Ba3Cu4Sb4 (C2/m), (60-1) surface / r²SCAN / surface energy: 0.60 J/m²
SnSb₂Te₄ (R-3m) / HSE06 / theoretical least direct gap: 0.46 eV / theoretical band gap with spin-orbit coupling: 0.09 eV
ordered HfSe₁.₅S₁.₅ (Pm) / r2SCAN+D4 / exfoliation energy: 15.3 meV/Å² / depth of a free layer's highest filled level below the vacuum's: 5.503 eV / net moment of a free layer: 0 μB per nm² / theoretical excess of a free layer's least direct gap over its band gap: 0.00 eV / theoretical excess of a free layer's band gap over the crystal's: 0.10 eV
Al₂Fe₃Si₃ (P-1), Ag interstitial defect (Agᵢ) / r²SCAN / binding energy of one added Ag atom: -3.85 eV / volume that one added Ag atom takes up: 20.8 Å³ / change of the cell's net moment with one Ag atom added: 1 μB
(110) GaY₃N surface (Pm-3m) / r²SCAN / work function: 2.69 eV
(131) TaTiB₃ surface (Cmcm) / the study of adsorption in HSE06+D4 (starting from r2SCAN's structures) / adsorption energy of CO by HSE06+D4: -2.27 eV
(22-1) ordered Mg₀.₁₂₅Cd₀.₈₇₅In₂Br₄ surface (C2/m) / r²SCAN / surface energy: 0.12 J/m²
AlSiSe₃ (P-31m), neutral Se vacancy (V_Se), μ_Se at the Se-rich limit / r2SCAN+rVV10 / defect formation energy: 2.42 eV
InMg₂AgS₄ (Pmn2₁) / r²SCAN / energy of formation: -1.11 eV per atom
BiSb3S6 (P21/m) / r2SCAN+rVV10 / net moment: 0.00 μB per atom
ordered Hg₀.₇₅Zn₀.₂₅S (P-43m) / r²SCAN / energy of formation: -0.39 eV per atom
Ir₃Ni₇ (C2/m) / r²SCAN (remark: 79% if the elements aren't told apart) / share of the equilibrium shape on its main form of face: 40 %
In₂CuLiTe₄ (I-4) / the study of doping limits (r2SCAN+rVV10, against HSE06's band edges) / n-type doping limit below the conduction-band bottom: 0.53 eV / p-type doping limit above the valence-band top: 0.08 eV / lower doping limit: 0.08 eV
(310) Al₃Fe₅ surface (Im-3m) / r²SCAN / surface energy: 2.09 J/m²
CrCu₁₆Ba₇O₁₆ (I-42m) / r2SCANh / largest atomic moment: 3.21 μB / magnetisation: 0.07 T
Ni2B (I4/mcm), (332) surface, no spin / GGA-PBEsol / surface energy: 2.69 J/m²
(001) Ba₅Nb₂O₁₁ surface (C2/c) / DD-RSH-CAM, as a correction to r2SCAN+rVV10 / ionisation energy by DD-RSH-CAM: 4.63 eV / electron affinity by DD-RSH-CAM: -0.98 eV
zinc blende beryllium telluride / HSE06 / theoretical least direct gap: 4.49 eV / theoretical band gap with spin-orbit coupling: 2.40 eV [experiment: smallest direct gap = 4.1 eV (zinc blende, 300 K, optical reflection), band gap = 2.7 eV (zincblende)]
(10-12) Hf₃CaN₄ surface (P6₃/mmc) / GGA-PBEsol / surface energy: 1.88 J/m²
B1 indium monoarsenide, N interstitial defect (Nᵢ) / r²SCAN / binding energy of one added N atom: -1.02 eV / volume that one added N atom takes up: 11.2 Å³ / change of the cell's net moment with one N atom added: 0.00 μB
Cr15Ta16PoO88 (R3m) / HSE06 / theoretical band gap with spin-orbit coupling: 2.71 eV
Sc2CoZn (P4/mmm) / r²SCAN / shear modulus: 53 GPa / Young's modulus: 132 GPa
V₆SrO₁₁ (Ama2) / r2SCAN+U / theoretical band gap: 0.38 eV
K3GdBr6 (C2) / HSE06 / theoretical least direct gap: 5.60 eV